DFT results

[HSE] lead yttrium fluoride PbYF7 (P21, no. 4): calculated least direct gap = 5.16 eV
[HSE06, with the vacuum from r²SCAN+rVV10] beryllium indium fluoride BeInF5 (C2/c, no. 15), (11-2) surface, against: InP: ionisation energy by HSE06 = 12.06 eV, electron affinity by HSE06 = 4.30 eV
[GGA-PBEsol] tantalum oxide Ta2O5 (I41/amd, no. 141): net moment = 0.00 μB/atom
[HSE] ordered BeTe0.75Se0.25 (Pmn21, no. 31): volume = 20.9 Å³/atom
[r²SCAN] cubic Laves phase Ni2Sc: energy of formation = -0.49 eV/atom; vs experimental value: formation enthalpy = -129 kJ/mol (powder, direct synthesis calorimetry)
[HSE06+D3] TlCuGa2O4 (C2): energy of formation = -1.28 eV/atom
[r²SCAN+rVV10] LaNaSiSe4 (I-4, no. 82): energy of formation = -1.33 eV/atom
[our DFT code (r²SCAN)] MoS2, doped with 10^20.7 cm⁻³ Nb, grown at 1100 °C with anion share 0.7: log10 of the holes per cm³ = 20.70, acceptor level = 0.0980 eV, log10 of the solubility per cm³ = 20.82, supersaturation = -0.0898 eV
[VASP (PBE, half hole)] F–Si(O)(O)–O–Si–Br dimers at +1% strain: O 1s shift = -0.43 eV, Si 2p shift of the right atom = 1.63 eV
[r²SCAN] iron cobalt boride Fe8Co15B6 (Fm-3m, no. 225): volume = 9.9 Å³/atom
[r²SCAN] Cs2Li3F5 (P321): electronic permittivity by r2SCAN = 1.95
[r²SCAN+rVV10] lanthanum yttrium sulfide LaYS3 (Pnma, no. 62): energy of formation = -2.48 eV/atom
[VASP (HSE06 single points, Freysoldt)] three-coordinate fluorine with a neighboring titanium atom in HfO2 at a relative chemical potential Δμ(O) of −4.5 eV: depth of the first electron = 2.46 eV, relaxation energy of the first electron = 0.890 eV, binding energy = 0.0344 eV
[r²SCAN] Ge in Si(001) at +2% strain under As at Δμ = −0.1 eV: surface energy = 0.589 J/m², clearing potential = -0.917 eV, mean surface stress = 1.98 N/m, distance to a phase boundary = 0.79 eV, segregation energy = -0.0231 eV
[GGA-PBE] H3C–Si–Si–H dimer under +2% strain: strain and crowding energy = 0.09 eV per dimer, ionisation energy = 4.03 eV
[r²SCAN+rVV10] rubidium zirconium nitride RbZr4N5 (P63mc, no. 186): volume = 13.6 Å³/atom
[HSE] lithium hafnium oxide Li2HfO3 (C2/c, no. 15): calculated band gap = 6.02 eV
[r²SCAN] intermetallic Mg2Ga(10-10) surface (P-62c, no. 190): surface energy = 0.77 J/m2
[r²SCAN+D4] α-HfNI: density = 7.32 g/cm³, energy above competing phases = -123 meV/atom
[r²SCAN] 3R-CaSi2 (R-3m), (11-20) surface: surface energy = 1.11 J/m2
[PBEsol rigid separation] TiN gate on 2.35-nm-thick HfO2 and 0.4-nm-thick SiO2 with 3 oxygen-plane and 4 contact-plane vacancies, a capping plane containing 1 Sc and 2 Zr, and a second plane containing 1 C: work of separation = 8.36 J/m²
[r²SCAN] terbium nickel boride TbNi12B6 (R-3m, no. 166), (13-41) surface, no spin: work function = 4.98 eV
[GGA-PBEsol] Ni2Cu2Al (I4/mmm): density = 8.00 g/cm³, states at Fermi level = 0.36 per eV per atom
[DD-r²SCANH with spin-orbit coupling] H3OBr (R3m, no. 160): calculated band gap = 7.57 eV